Calculated properties

At the vdW-DF-cx level, NbFeAs$_{2}$Cl$_{2}$ (P$\bar{6}$m2) ((0001)-plane biaxial strain: +2%) shows a magnetization M of 0.07 μ_B/atom.
According to LAK, LaTiO$_{3}$ (lanthanum titanium trioxide) (P3m1) has a magnetization M of 0.20 μ_B/atom. As measured, LaTiO3 (phase not stated) has a saturation moment per atom of 0.0014 μB (polycrystal, 4.2 K, weak ferromagnet, approximate value).
According to TPSS, Nb$_{2}$SnBaO$_{6}$ (P4/mmm) (10 GPa) has an average DOS within approximately ±0.2 eV of the Fermi level of 0.293 states/eV per atom.
At the DFT (PBE) level, NiPt$_{3}$Si$_{4}$ (Pm) ((010)-plane biaxial strain: +2%) shows an a-axis lattice constant of 5.610 angstrom, a cell length b of 3.486 angstrom, a length of lattice vector c of 6.067 angstrom, a ρ$_{calc}$ of 10.59 g cm⁻³, a mean NN distance of 2.401 angstrom and a minimum distance from Pt to its nearest neighbors of 2.375 angstrom.
At the DFT (PBEsol) level, Zn$_{2}$Ni$_{5}$Fe$_{3}$ (P4/mmm) shows a magnetization M of 1.01 μ_B/atom.
At the DFT-LDA level, ordered GeSe$_{0.75}$Te$_{0.25}$ (P4mm) shows a lowest optical-branch frequency at the BZ center (negative for an imaginary mode) of -59.47 1/cm.
According to DFT-LDA, ordered Ba$_{0.5}$Sr$_{0.5}$HfO$_{3}$ (Amm2) ((001)-plane biaxial strain: -1%) has a longest Sr bond length in the first coordination shell of 2.934 angstrom and a lattice strain perpendicular to the (001) planes of 0.713 %.
At the HSEsol level, Ga$_{3}$Sc$_{2}$Y$_{3}$N$_{8}$ (Cm) (at the lattice parameters of Y$_{3}$Sc$_{2}$In$_{3}$N$_{8}$) shows a theoretical direct band gap of 2.286 eV.
At the SevenNet-l3i5 (machine-learned potential) level, Al$_{4}$CuRu (Cmmm) ((100)-plane biaxial strain: -0.5%) shows an average volume per atom of 14.1 A^3/atom.
According to PBE+D3(BJ), ordered Hf$_{0.8}$Zr$_{0.2}$S$_{0.4}$Se$_{1.6}$ (P$\bar{3}$m1) (1.5 GPa) has a volumetric change of -3.747 %.
At the DFT (PBEsol) level, Zn$_{2}$CdS$_{2}$Se (Imm2) shows an average volume per atom of 21.9 A^3/atom.
At the DFT (PBEsol) level, ordered PtSi$_{0.25}$Ge$_{0.75}$ (Pm) shows an average DOS within approximately ±0.2 eV of the Fermi level of 0.245 states/eV per atom.
At the vdW-DF level, WS$_{2}$ (tungsten disulfide) (P$\bar{3}$m1) (3 GPa) shows an average DOS within approximately ±0.2 eV of the Fermi level of 0.396 states/eV per atom, an average v$_{F}$ of 4.194 10⁵ m/s and a ΔH relative to R3m of 278.4 meV/atom.
At the CHGNet 0.3.0 (machine-learned potential) level, Ga$_{2}$CaP$_{2}$ (P6$_{3}$/mmc) ((0001)-plane biaxial strain: +0.8%) shows an average volume per atom of 21.3 A^3/atom.
At the LAK level, ordered TiSi$_{0.625}$Ge$_{0.375}$ (Pm) ([010] axis strained uniaxially by +2%) shows an average DOS within approximately ±0.4 eV of the Fermi level of 0.611 states/eV per atom.
According to DFT (PBE), ordered Mg$_{0.75}$Zn$_{0.25}$S$_{0.5}$Se$_{0.5}$ (I4/mmm) ([100] axis strained uniaxially by +1.5%) has an E(ε) − E(0) of 1.277 meV/atom and an axial stress under uniaxial loading (tensile positive) of 1.452 GPa.
At the AM05 level, Ti$_{3}$CaSr$_{2}$O$_{9}$ (P4/mmm) shows an electron effective mass of 0.52 m_e.
According to PW91, a sheet of BiSbSeTe$_{2}$ (uniaxially strained in-plane by +1.5%, normal to a shortest lattice vector) has an electron effective mass of 0.10 m_e.
According to MACE-MPA-0 (machine-learned potential), ZrSe (P6$_{3}$/mmc) (at the lattice parameters of ZrTe) has a lowest optical-branch frequency at the BZ center (negative for an imaginary mode) of 85.23 1/cm.
At the TPSS level, δ-MoN (P63mc) (+2% biaxial strain in the (0001) plane) shows an average DOS within approximately ±0.4 eV of the Fermi level of 0.379 states/eV per atom.
According to SevenNet-0 (machine-learned potential), ordered Sn$_{1.5}$Ge$_{0.5}$SiN$_{4}$ (Pm) has an average volume per atom of 13.9 A^3/atom.
At the SevenNet-0+D3(BJ) (machine-learned potential) level, CdZrO$_{3}$ (cadmium zirconate) (R3c) shows an average volume per atom of 13.3 A^3/atom.
At the RPBE+SOC level, a sheet of ReWSSe$_{3}$ (remark: doubtful) shows a work function φ of 3.99 eV.
According to HSE03, In$_{3}$Sc$_{2}$YN$_{6}$ (C2/m) ((010)-plane biaxial strain: +1.5%) has a theoretical bandgap energy of 2.58 eV.
At the GLLB-SC level, a sheet of MoO$_{3}$ (molybdenum trioxide) (under an in-plane biaxial strain of +2.25%) shows a directionally averaged hole effective mass (harmonic mean) of 1.407 m_e.
According to SCAN, a sheet of ZrPtS4 (+1.6% uniaxial strain along a shortest lattice vector) has an ionisation energy of 6.38 eV.
According to DFT (PBE), ZrPbS$_{3}$ (Pnma) ((010)-plane biaxial strain: -1.2%) has an average volume per atom of 24.6 A^3/atom. Experimentally, unstrained ZrPbS3 (Pnma) has a volume of 23.63 Å³/atom (diffraction).
At the DFT (PBEsol) level, MnTe (manganese telluride) (P6$_{3}$/mmc) ((0001)-plane biaxial strain: +2.4%) shows an average volume per atom of 21.8 A^3/atom. Experiment gives unstrained MnTe (Fm-3m) a volume of 26.73 Å³/atom (diffraction).
At the DFT (PBEsol) level, Nb$_{2}$ScLaO$_{8}$ (I$\bar{4}$) ([001] axis strained uniaxially by -1.5%) shows a mean ε$_{trans}$ of 0.357 %.
According to DFT (PBEsol), Li2TaNbO6 (Amm2) (+1.5% biaxial strain in the (100) plane) has a directionally averaged hole effective mass (harmonic mean) of 3.481 m_e.
According to DFT (PBEsol), wurtzite germanium carbide (P6$_{3}$mc) has a ΔE (vs. Cm phase) of -338.5 meV/atom.
At the DFT (PBEsol) level, Rh$_{3}$La (R$\bar{3}$m) ([11$\bar{2}$0] axis strained by +2%, remaining dimensions unchanged) shows a mean NN distance of 2.730 angstrom, a minimum distance from Rh to its nearest neighbors of 2.594 angstrom and a longest Rh bond length in the first coordination shell of 2.740 angstrom.